DFT results

C11H7N5 (Cc) by HSE06 → calculated bandgap 3.71 eV
La2AuInSe5 (Cmc21) by HSE06 → calculated bandgap 1.53 eV
monoclinic Ag₅S₂F (Cm) by HSE06 → calculated bandgap 0.00 eV
orthorhombic TlTeF₅ (Pnma) by HSE06 → calculated bandgap 5.78 eV
monoclinic Mn₂AgS₄ (P2/m) by HSE06 → calculated bandgap 0.00 eV
hexagonal Sc₄SbN₃ (P6₃/mmc) by HSE06 → calculated bandgap 0.00 eV
monoclinic manganese carbonate (MnCO₃) (P2/c) by r²SCAN+U → calculated bandgap 4.21 eV
trigonal Ga₉As₈N (P31m) by HSE06 → calculated bandgap 0.35 eV
cubic BYNO (Ba₂YNbO₆) (Pn3̄) by HSE06 → calculated bandgap 4.50 eV [measured: Ba2YNbO6 (Fm-3m): band gap 3.8 eV (powder, diffuse reflectance)]
monoclinic Mn₃F₈ (Cc) by HSE06 → calculated bandgap 2.99 eV
monoclinic magnesium tetraphosphide (MgP₄) (P2₁/c) by HSE06 → calculated bandgap 1.20 eV
triclinic PaMnCu₂O₆ (P1) by HSE06 → calculated bandgap 2.96 eV
Ac2MgSnO6 (P21/c) by HSE06 → calculated bandgap 5.38 eV
Rb4MnF6 (R-3c) by HSE06 → calculated bandgap 4.66 eV
CeCl2F2 (Cmmm) by HSE06 → calculated bandgap 2.13 eV
monoclinic aluminum bromide (AlBr₃) (C2/m) by r²SCAN+rVV10 → calculated bandgap 4.13 eV